DFT results

Within DFT-LDA, C2HgN2Se2 in P21/c (uniaxially strained by -1% along [010]) is found to have a calculated energy gap of 2.32 eV.
rhombohedral BaBiO3 in R-3 (applied [0001]–[11-20] shear of +3.6%) was studied in hybrid DFT (HSE06) (remark: doubtful: the cells may differ in a second way, such as a distortion that only some of them made, so their differences needn't come from the stated change), where its calculated energy gap equals 0.91 eV.
Within DSH, cotunnite (PbCl2) in Pnma is found to have a calculated energy gap of 5.55 eV. Experimentally, it has a band gap of 4.86 eV (probably a direct gap, at an unstated temperature, from optical spectra, on microcrystals embedded in NaCl).
Within N12, In2Al2STe3 in P3m1 (-1% (0001) biaxial strain) is found to have a calculated energy gap of 0.72 eV.
Within DFT-LDA, C10H10Br2O2 in Cc (under 2 GPa pressure) is found to have a calculated energy gap of 1.32 eV.
Ti2Rh4Ni2B in I4/mmm (+2% uniaxial strain along [110], other dimensions held) was studied in hybrid DFT (HSE06), where its calculated energy gap equals 0.00 eV.
BiNbO4 in Cmc21 was studied in r2SCAN+rVV10, where its calculated energy gap equals 2.80 eV. Experiment gives BiNbO4 (phase not stated) a band gap of 2.6 eV.
RhRu5 in Cmmm was studied in DFT (PBEsol), where its calculated energy gap equals 0.00 eV.
KCNS in Pbcm (+2% uniaxial strain along [100]) was studied in SCAN, where its calculated energy gap equals 4.46 eV.
Within hybrid DFT (HSE06), ZrTi2V6 in C2/m (at the lattice parameters of ZrTi2Nb6) is found to have a calculated energy gap of 0.00 eV.
Within mBJ, NaBeAs in P63/mmc (under biaxial strain of +2% in the (10-10) plane, other dimensions fixed) is found to have a calculated energy gap of 2.26 eV.
Within rev-vdW-DF2, TiTe3 in P21/m (+3% uniaxial strain along [100]) is found to have a calculated energy gap of 0.00 eV.